{"formula": "ordered Al0.25In0.5Ga0.25N", "sg": "Pm", "xc": "LDA", "atomic volume [Å3/atom]": 12.9}
{"formula": "PdSeS", "sg": "Pca21", "xc": "PBEsol", "atomic volume [Å3/atom]": 19.7}
{"formula": "SnTiS4", "sg": "Cm", "xc": "PBE+D3(BJ)", "atomic volume [Å3/atom]": 20.7}
{"formula": "Hf2Nb3CN4", "sg": "Cm", "xc": "PBEsol", "atomic volume [Å3/atom]": 11.0}
{"formula": "InAlSb2", "sg": "Pmn21", "xc": "PET-OMAD-S (machine-learned potential)", "atomic volume [Å3/atom]": 31.7}
{"formula": "ordered W0.75Mo0.25STe0.75Se0.25", "sg": "Pm", "xc": "MACE-MPA-0+D3(BJ) (machine-learned potential)", "atomic volume [Å3/atom]": 20.4}
{"formula": "NiSi2", "sg": "Fm-3m", "xc": "r²SCAN", "atomic volume [Å3/atom]": 13.0, "measured": "volume 13.17 Å³/atom (diffraction)"}
{"formula": "MgNaAs", "sg": "P4/nmm", "xc": "PBEsol", "atomic volume [Å3/atom]": 22.7, "measured": "volume 23.18 Å³/atom (diffraction)"}